Computed values

| formula | space group | case | functional | remark | result | experiment |
|---|---|---|---|---|---|---|
| ordered Al0.75Ga0.25N | #221 | neutral nitrogen antisite on the aluminum site (N_{Al}), simulation box of 32 atoms | PBEsol | - | mean outward shift of the defect site's first shell of neighbours 0.056 Å; largest shift of a host atom 0.224 Å | - |
| N7Nb6Ta | #187 | - | PBE | - | energy of formation -1.2 eV per atom | - |
| Cu2Se2Tl(101) | #139 | film 7.3 angstroms in thickness | r²SCAN | - | work function 5.4 eV | - |
| CoNiSi4 | C2/m | - | WC | doubtful: it includes the strain energy of another functional's geometry | energy of formation -0.5 eV per atom | - |
| lonsdaleite (C) | - | (10-11) facet, H-terminated 16.4 Å slab | r²SCAN | - | theoretical smallest direct gap 2.528 eV | bulk C (Fd-3m): smallest direct gap = 7.3 eV (ultraviolet reflectance with Kramers-Kronig analysis) |
| Ta2NbCN2 | Amm2 | - | LDA | - | lattice constant a 2.889 Å; lattice constant b 9.110 Å; lattice constant c 5.155 Å; density 12.11 g/cm³; mean distance to the nearest neighbour 2.080 Å; shortest distance between two atoms 2.036 Å | - |
| MoNbSe4 | #51 | atomically thin sheet, 2-layer slab | PBE+rVV10L | - | work function 5.6 eV | - |
| Bi2S3Sb2Se2Te | #8 | - | LDA | doubtful: the gap is so narrow that the bands may be inverted | hole mass (harmonic mean over directions) 0.374 m_e | - |
| ordered Sc0.5Al0.5N(110) | #123 | film 6.5 angstroms in thickness | r²SCAN | - | ionization potential 3.8 eV | - |
| MoP2 | C2/m | (100) surface, 11.1 Å film | PBE | doubtful: it includes the strain energy of another functional's geometry | surface energy 1.5 J/m² | - |
| Si8C7N | P-4m2 | far pair | PBEsol | - | shortest distance between the two N atoms 4.328 Å | - |
| Bi2Ca(001) | #63 | film 4.5 angstroms in thickness | PBEsol | - | work function 3.8 eV | - |
| ThCu2 | - | (10-11) film, about 10 Å thick | r2SCAN+SOC | - | density of states within about 0.2 eV of the Fermi level 0.758 states/eV per atom | - |
| GaInO6Sc2 | #146 | cadmium incorporated on the gallium sublattice (Cd_{Ga}), 1/4 substitution | PBEsol | - | substitution energy 3.9 eV | - |
| Ta2TiW3(100) | #10 | film 8.4 angstroms in thickness | PBE | - | surface energy 3.1 J/m² | - |
| Ga5NP4 | R3m | neutral P vacancy (site 4 of 4), 30-atom cell | PBE | - | mean outward shift of the defect site's first shell of neighbours -0.180 Å; largest shift of a host atom 0.337 Å | - |